{"compound": "CrZrV2O6", "space_group": "R3", "method": "r2SCAN, from the elastic constants", "longitudinal elastic wave velocity of the polycrystalline aggregate [km s⁻¹]": 7.81, "S-wave velocity VS of the polycrystalline aggregate [km s⁻¹]": 4.09, "Debye temperature (TD) derived from the elastic tensor [K]": 616}
{"compound": "Mn5 N5 Ni1", "space_group": "P4/nmm, No. 129", "method": "DFT-r2SCAN", "shear modulus G [GPa]": 116, "Young's modulus of elasticity [GPa]": 288}
{"compound": "Sb8 Se3", "space_group": "R-3m, No. 166", "method": "Meep, on r2SCAN+D4", "extinction ratio of the wire grid at 248 nm [dB]": 19.1, "wire-grid transmission for the passed polarisation at 248 nm [%]": 48}
{"compound": "Al1 Hf2 Si2(121) surface", "space_group": "Immm, No. 71", "method": "DFT-r2SCAN", "E_vac − EF [eV]": 3.87}
{"compound": "Ba2 Ga5 Li1 Mg2 N8", "space_group": "Pm, No. 6", "method": "DFT-r2SCAN", "magnetic moment per atom [Bohr magnetons per atom]": 0.00}
{"compound": "NaFeS2", "space_group": "C2/c", "method": "DFT-r2SCAN", "shear modulus G [GPa]": 13, "Young's modulus of elasticity [GPa]": 33}
{"compound": "Au3 Ge3 Li10 Te2", "space_group": "R3m, No. 160", "method": "DFT-r2SCAN", "bulk modulus B0 [GPa]": 44}
{"compound": "Re2 Ti1 W1", "space_group": "Fm-3m, No. 225", "method": "DFT-r2SCAN", "magnetic moment per atom [Bohr magnetons per atom]": 0.00}
{"compound": "Mg1 Ni1 O2", "space_group": "R-3m, No. 166", "method": "r2SCAN+U, quasi-harmonic to first order", "αV/3 (300 K, r2SCAN+U) [10⁻⁶/K]": 10.0, "linear expansion coefficient α averaged over 300–1000 K using r2SCAN with a Hubbard U correction [10⁻⁶/K]": 11.9, "average Grüneisen parameter at 300 K (r2SCAN+U)": 1.57, "αK_T at 300 K from r²SCAN+U [MPa/K]": 5.45}
{"compound": "Ca1 Co4 N4 Sr3", "space_group": "Pmmm, No. 47", "method": "DFT-HSE06", "computed band-gap energy [eV]": 0.79}
{"compound": "hexagonal delafossite copper scandium oxide", "system": "temperature: 300", "method": "r2SCAN+U", "phonon thermal conductivity κph in the direction where it is highest, from the Boltzmann equation with r2SCAN+U at 300 K [W/m·K]": 37.13, "orientation-averaged κph at 300 K with all elements monoisotopic (Boltzmann transport, r2SCAN with a Hubbard U correction) [W/m·K]": 27.66, "r2SCAN+U BTE 4ph share of heat-carrying phonon scattering at T = 300 K [%]": 11.8, "phonon mean free path at 50% cumulative lattice thermal conductivity at 300 K (BTE, r2SCAN+U) [nm]": 94.0, "κL along c at 300 K (r2SCAN+U, phonon BTE) [W/m·K]": 37.13}
{"compound": "Co8 Fe4 Mn3 Ni1", "space_group": "Pm-3m, No. 221", "method": "DFT-r2SCAN", "magnetic moment per atom [Bohr magnetons per atom]": 2.21}
{"compound": "Ti3Co2Zn", "space_group": "Fd-3m", "method": "a learned potential, at 300 K with vibrations, on a structure that the potential relaxed and DFT didn't", "volume at 300 K from a machine-learned potential including vibrational effects [Å3/atom]": 14.21}
{"compound": "Cu2 O4 Ra1", "space_group": "P4/mnc, No. 128", "method": "Boltzmann equation in r2SCAN+U", "proportion of κ_lat due to intermode phonon tunnelling at 300 K (Boltzmann transport, r²SCAN+U) [%]": 2.97, "κ_lat anisotropy (most conductive over least conductive direction) at T = 300 K calculated with r2SCAN+U": 10.8, "smallest eigenvalue of the κ_lat tensor (r2SCAN+U, T = 300 K) [W/m·K]": 3.17, "mode-averaged phonon linewidth normalized by frequency at 300 K in r2SCAN with a Hubbard U correction [%]": 2.1, "average lattice thermal conductivity at 300 K from the Boltzmann transport equation with r2SCAN+U [W/m·K]": 13.53}
{"compound": "marcasite-type RuP2", "space_group": "Pnnm", "method": "perturbation theory (r2SCAN)", "electronic dielectric constant supplied to AMSET": 17.4}
{"compound": "chalcopyrite GaAlP2", "system": "carriers: holes", "method": "a thermal average over PBEsol's bands (fitted to HSE06's, with spin-orbit coupling)", "valence-band conductivity effective mass based on HSE06 bands [m₀]": 0.591}
{"compound": "Cu5 Na1 S3", "space_group": "P6322, No. 182", "method": "r2SCAN+rVV10", "shear modulus G [GPa]": 27, "Young's modulus of elasticity [GPa]": 70}
{"compound": "F3 Pb1 Tl1", "space_group": "Pnma, No. 62", "method": "r2SCAN+rVV10", "crystallographic density Dx [g/cm^3]": 7.80, "energy above the lowest-energy combination of other phases [meV/atom]": 76, "atomisation energy per atom [eV atom⁻¹]": 3.86}
{"compound": "ZnMoN2", "space_group": "P63mc", "system": "temperature: 300", "method": "Boltzmann equation in PET-MAD, on a structure that the potential relaxed and DFT didn't", "orientationally averaged κph at T = 300 K from the BTE with MLIP force constants [W/m·K]": 22.11, "largest principal value of the lattice thermal conductivity tensor at 300 K (machine learning interatomic potential, phonon BTE) [W/m·K]": 28.03, "lowest principal lattice thermal conductivity (LTC) at 300 K from a phonon BTE calculation with a machine learning potential (MLP) [W/m·K]": 10.28, "lattice thermal conductivity anisotropy ratio κ_max/κ_min at 300 K (BTE, machine-learned potential)": 2.73, "directionally averaged lattice thermal conductivity κL of the isotopically pure crystal at 300 K from the phonon BTE with an ML potential [W/m·K]": 24.86, "average phonon linewidth-to-frequency ratio at 300 K from the Boltzmann transport equation with a machine-learned interatomic potential [%]": 1.00}
{"compound": "Ga1 Ir2 Sc1", "space_group": "Fm-3m, No. 225", "method": "r2SCAN+rVV10, with independent particles", "film k at 193 nm": 2.42, "n (film, λ = 193 nm)": 1.76, "absorber thickness for OD = 3 at λ = 193 nm [nm]": 44}
{"compound": "B1 Ta1 W2(110) surface", "space_group": "Pmmn, No. 59", "method": "DFT-r2SCAN", "surface formation energy [J/m2]": 3.46}
{"compound": "Ru1 Si1 V2", "space_group": "Ama2, No. 40", "system": "spin-orbit: if heavy", "method": "anisotropic Eliashberg theory in r2SCAN", "anisotropic Eliashberg Tc (r2SCAN, with any spin-orbit correction) [K]": 0.4}
{"compound": "Pb1 Pt1 Se3", "space_group": "Pnma, No. 62", "method": "vdW-DF-cx", "crystallographic density Dx [g/cm^3]": 9.27, "energy above the lowest-energy combination of other phases [meV/atom]": 48, "electronic DOS g(EF) [per eV per atom]": 0.05}
{"compound": "anatase hafnium oxide", "experiment": "HfO2 (P21/c): highest zone-centre phonon = 773 cm⁻¹ (Raman scattering)", "method": "PBE0", "remark": "without LO-TO splitting", "ω_max(Γ) [cm-1]": 657}